cubic intermetallic MgTiNi2 (Fm-3m, #225) | r2SCAN | volume: 13.3 Å³ per atom
BaMg2Sb2 (C2/c) | PBEsol | volume: 30.9 Å³ per atom; vs measured: BaMg2Sb2 (P-3m1): volume = 31.92 Å³/atom (diffraction)
monoclinic scandium gallium aluminum nitride (Sc2GaAlN4) (C2/m, #12), P = 4 GPa | r2SCAN | volume: 10.0 Å³ per atom
orthorhombic CaMn2NP (Cmcm, #63) | r2SCAN (remark: doubtful) | volume: 13.6 Å³ per atom
monoclinic intermetallic Y2ScPt6Pd3 (C2/m, #12), ε_biax = +1.5% in the (010) plane | HISS | volume: 16.9 Å³ per atom
orthorhombic lithium iron fluoride (LiFeF4) (Cmmm, #65) | r2SCAN | volume: 10.8 Å³ per atom
trigonal CGe3Si4 (P3m1, #156) | GFN1-xTB (tight binding) | volume: 19.9 Å³ per atom
tetragonal intermetallic ScRuZn2 (I4/mmm, #139) | PBEsol | volume: 14.7 Å³ per atom
rhombohedral SrGeF6 (strontium hexafluorogermanate) (R-3m, #166) | PET-MAD-S 1.6+D3(BJ) (machine-learned potential) | volume: 12.3 Å³ per atom
orthorhombic Mg2S3TeZn2 (Amm2, #38), uniaxially strained by -3.6% along [010] | PBE0+SOC | volume: 23.2 Å³ per atom
tetragonal Cu2ZnSnS4 (CZTS) (P-42m, #111) | r2SCAN | volume: 19.8 Å³ per atom; vs measured: Cu2ZnSnS4 (I-4): volume = 20.02 Å³/atom (293 K, diffraction)
orthorhombic intermetallic AgAuSn8 (C222, #21) | HISS | volume: 25.2 Å³ per atom
Ba2Zn3CdO6 (C2) | SevenNet-l3i5 (machine-learned potential) | volume: 14.7 Å³ per atom
Ba2LuAgO4 (P4/mmm) | MACE-MPA-0+D3(BJ) (machine-learned potential) | volume: 19.3 Å³ per atom
K4Ta3NbO12 (Im-3m) | LDA | volume: 12.5 Å³ per atom
cubic indium gallium nitride (In3GaN4) (P-43m, #215) | r2SCAN | volume: 14.5 Å³ per atom
Sn2Si (Imma) | GFN1-xTB (tight binding) | volume: 28.9 Å³ per atom
rhombohedral magnesium cadmium mercury sulfide (MgCdHg3S5) (R3m, #160), ε_biax = -3% in the (10-10) plane | PBEsol | volume: 24.0 Å³ per atom
rhombohedral intermetallic SrNiAuGa (R3m, #160) | HSE06 | volume: 21.9 Å³ per atom
tetragonal Na2Se4SiZn (I-42m, #121) | r2SCAN+D3(BJ) | volume: 22.0 Å³ per atom
inverse perovskite InLa3O, P = 0.5 GPa | MACE-MPA-0 (machine-learned potential) | volume: 25.8 Å³ per atom
Na2TlPO4 (I-42m) | PBEsol | volume: 14.4 Å³ per atom
Cd2BeZnS2Se2 (Pm) | MACE-MPA-0 (machine-learned potential) | volume: 23.2 Å³ per atom
monoclinic intermetallic CaYAu2Li2 (Cm, #8) | r2SCAN | volume: 21.2 Å³ per atom